As measured, C10H15N3O8 (P1) at ambient pressure has a volume of 8.78 Å³/atom (291 K, diffraction). SevenNet-l3i5+D3(BJ) (machine-learned potential) predicts that C10H15N3O8 (P1) (at 2 GPa) has an atomic volume of 7.8 Å^3/atom.
DFT-LDA predicts that Ca2NiN2 (C2/m) has a DOS near EF (about ±0.2 eV) of 0.415 states/eV per atom.
r²SCAN predicts that Y3NbO7 (Cmcm) (remark: doubtful) has an electron band mass of 1.91 m0.
vdW-DF-C09 gives Ir2Al3 (I4/mmm) a DOS near EF (about ±0.2 eV) of 0.596 states/eV per atom.
MACE-MPA-0 (machine-learned potential) gives AgCu2AsSO3 (Cm) an E_f of -0.64 eV atom⁻¹.
r²SCAN predicts that Fe2Pd2Ni3 (C2/m) has a DOS near EF (about ±0.2 eV) of 0.798 states/eV per atom, a spin polarisation near the Fermi level of -67.35 % and a largest local magnetic moment (spin contribution) of 3.291 Bohr magnetons.
GGA-PBEsol gives cubic perovskite AgTaO3 (on the lattice of KTaO3) a bulk modulus B0 of 197 GPa.
r²SCAN gives ScCuS2 (R-3m) an electron band mass of 0.75 m0.
SevenNet-l3i5 (machine-learned potential) predicts that LiYbAg2Sb2 (P-3m1) (+1.5% biaxial strain in the (0001) plane) has an atomic volume of 23.5 Å^3/atom.
MACE-MPA-0 (machine-learned potential) predicts that Mn3CoRuGe3 (P6_322) has an elastic constant C44 of 48.14 GPa, a Poisson's ratio (Voigt–Reuss–Hill average) of 0.298, a longitudinal acoustic velocity (polycrystalline average) of 5.264 km s⁻¹, a vt (polycrystal) of 2.824 km s⁻¹ and a Debye temperature ΘD from the average sound velocity of 392.1 K.
r²SCAN gives NiO (P3m1) a magnetization M of 1.00 Bohr magnetons per atom.
r²SCAN gives Pt5Sn2 (P4/mmm) an E_f of -0.39 eV atom⁻¹.